Q: What does r2SCAN+rVV10 shifted to the HSE06 gap give for BrHSeZr (R3m)?
A: The ordinary-ray index of refraction at a wavelength of 589 nm is 3.10 and the refractive index along the c axis at 589 nm is 2.73.

Q: What does r2SCAN shifted to the HSE06 gap give for H2InRb (Cmcm)?
A: The n (E ∥ a, λ = 589 nm) is 2.05, the refractive index along the b axis at 589 nm is 2.12 and the refractive index along the c axis at 589 nm is 3.54.

Task: estimate the r2SCAN shifted to the HSE06 gap result for F5KSb (Cm).
Answer: refractive index n for 589 nm light polarised at 19° to the c axis 1.45, refractive index along the b axis at 589 nm 1.48 and refractive index for 589 nm light polarised at an angle of 33° to the a-axis 1.49

Q: What does r2SCAN shifted to the HSE06 gap + spin-orbit coupling give for NbPo2Rb3Se2 (Fmm2)?
A: The n (E ∥ a, λ = 589 nm) is 2.63, the refractive index along the b axis at 589 nm is 2.71 and the refractive index along the c axis at 589 nm is 2.90.

Task: estimate the r2SCAN shifted to the HSE06 gap result for GdO4PrRb2 (P-3m1).
Answer: ordinary-ray index of refraction at a wavelength of 589 nm 1.92 and refractive index along the c axis at 589 nm 1.84

Q: What does r2SCAN shifted to the HSE06 gap give for Ag2Cd2F7K (Imm2)?
A: The n (E ∥ a, λ = 589 nm) is 1.59, the refractive index along the b axis at 589 nm is 1.57 and the refractive index along the c axis at 589 nm is 1.61.

Q: What does r2SCAN+rVV10 shifted to the HSE06 gap give for C11H9ClN2O4 (P-1)?
A: The real part of the refractive index at 589 nm with the electric field 16° off the b axis is 1.64, the refractive index at 589 nm nearly parallel to a* is 2.05 and the refractive index n for 589 nm light polarised at 34° to the c axis is 3.19.

Q: What does r2SCAN shifted to the HSE06 gap give for Li3NbO4 (C2/m)?
A: The refractive index for 589 nm light polarised at an angle of 24° to the a-axis is 1.92, the refractive index along the b axis at 589 nm is 2.09 and the refractive index n for 589 nm light polarised at 36° to the c axis is 2.21.

Q: What does r2SCAN+U+rVV10 shifted to the HSE06 gap give for Br4CoMn (C2/m)?
A: The refractive index at 589 nm normal to the bc plane is 1.99, the refractive index along the c axis at 589 nm is 2.05 and the refractive index along the b axis at 589 nm is 2.05.

Task: estimate the r2SCAN+rVV10 shifted to the HSE06 gap result for C16H10CdN6S2 (P-1).
Answer: real part of the refractive index at 589 nm with the electric field 29° off the b axis 1.66, refractive index n for 589 nm light polarised at 27° to the c axis 1.93 and refractive index for 589 nm light polarised at an angle of 32° to the a-axis 2.47

Task: estimate the r2SCAN+U shifted to the HSE06 gap result for Co2O5Sr2 (C2).
Answer: refractive index for 589 nm light polarised at an angle of 10° to the a-axis 2.10, refractive index along the b axis at 589 nm 2.17 and n (λ = 589 nm, E nearly ⊥ ab) 2.22

Task: estimate the r2SCAN+rVV10 shifted to the HSE06 gap result for N2O (Pnma).
Answer: n (E ∥ a, λ = 589 nm) 1.34, refractive index along the b axis at 589 nm 1.34 and refractive index along the c axis at 589 nm 2.13
Measurements on N2O (Pa-3) find a refractive index of 1.424 (film, at 670 nm, 70 K, two-angle laser interferometry).